NbTl2O3F (I4mm, #107), -1% axial strain in the [100] direction by PET-OMat-S (machine-learned potential) => volume 18 Å³ per atom
Sr2Cu2MgO2Se2 (I4/mmm), at 8 GPa by HSE06 => volume 15 Å³ per atom
Ni2CuSn (F-43m) by PBEsol => volume 13 Å³ per atom [experimental value: Ni2CuSn (Fm-3m): volume = 13.05 Å³/atom (diffraction)]
InSe (I4/mmm, #139) by LDA => volume 23 Å³ per atom
NbW (Cmme, #67) by vdW-DF-cx => volume 17 Å³ per atom
WMo2S2Se4 (P3m1) by rev-vdW-DF2 => volume 20 Å³ per atom
AlIn2PAs2 (Pm, #6), -1% axial strain in the [001] direction by MACE-MPA-0 (machine-learned potential) => volume 26 Å³ per atom
ZrMnCoSn (F-43m) by PBEsol => volume 15 Å³ per atom
L10 IrTi, -1.6% axial strain in the [110] direction by HSEsol => volume 14 Å³ per atom [experimental value: unstrained IrTi (P4/mmm): volume = 15.21 Å³/atom (diffraction)]
Ta3VC4 (Pm-3m), +0.8% uniaxial strain along [001] by PBEsol => volume 11 Å³ per atom
MgCd2Zn3S6 (P3m1), +1% biaxial strain in the (11-20) plane by PBEsol => volume 22 Å³ per atom
fergusonite NbLuO4 by PBEsol => volume 12 Å³ per atom
Rh8HfMg3 (P3m1, #156) by MACE-MPA-0 (machine-learned potential) => volume 16 Å³ per atom
RbSbTe2 (R3m, #160) by PBE0 => volume 37 Å³ per atom
Ga2Sb2NP3 (P3m1) by PET-OMat-S (machine-learned potential) => volume 23 Å³ per atom
Ag6Au (R-3m, #166), under 10 GPa pressure by PBEsol => volume 16 Å³ per atom
ReLi3H6 (Fm-3m, #225) by SCAN+rVV10 => volume 9 Å³ per atom
Bi4Sc5Se (Immm, #71) by GAM => volume 27 Å³ per atom
titanite-type CaSi2O5 (C2/c) by PBEsol => volume 10 Å³ per atom [experimental value: volume = 10.00 Å³/atom (diffraction)]
Sn4NiPd2 (R-3m, #166), +1.5% axial strain in the [1-100] direction by r2SCAN => volume 20 Å³ per atom
HgAg2SiSeTe3 (Cm, #8) by r2SCAN => volume 30 Å³ per atom
ordered Ti3Te0.5S0.5 (Amm2, #38), Amm2 ordered phase, 0% dissimilar pairs by r2SCAN+rVV10 => volume 17 Å³ per atom
In2Pd2AgNi (P3m1, #156) by MACE-MPA-0 (machine-learned potential) => volume 17 Å³ per atom
SnCr2MnSe6 (R3, #146) by MACE-MPA-0 (machine-learned potential) => volume 22 Å³ per atom
Cr3Si-type PtV3 by SevenNet-l3i5 (machine-learned potential) => volume 14 Å³ per atom [experimental value: volume = 13.89 Å³/atom (diffraction)]
Cu2BeGeS4 (I-4, #82) by r2SCAN => volume 17 Å³ per atom
CuIr3La4 (Pmm2, #25) by PBEsol => volume 23 Å³ per atom
ordered Si0.375Ge0.625 (P-43m, #215) by PBEsol => volume 22 Å³ per atom
MgPb4S5 (R-3m) by PBEsol => volume 24 Å³ per atom
AlCr8 (I4/mmm, #139), +1% axial strain in the [001] direction by PET-OMat-S (machine-learned potential) => volume 12 Å³ per atom
Al6CoGe2 (P-62c, #190) by PBEsol => volume 16 Å³ per atom
TiNBr (R-3m, #166), +0.75% isotropic strain within the (0001) plane by rev-vdW-DF2 => volume 16 Å³ per atom [experimental value: unstrained TiNBr (Pmmn): volume = 18.26 Å³/atom (diffraction)]